First-principles data

## trigonal iridium ditelluride, 2D sheet, thickness 1 layer
DFT-PBE results
work function φ: 4.7 eV
measured: IrTe2 (P-3m1): work function 5.3 eV (single crystal, (001) face, 298 K, photoemission secondary-electron edge)

## InGaN2 (P3m1)
AM05 results
calculated E_gap: 0.4 eV
measured: In0.5Ga0.5N (alloy, wurtzite, P63mc): band gap 1.75 eV (film, 295 K, optical absorption)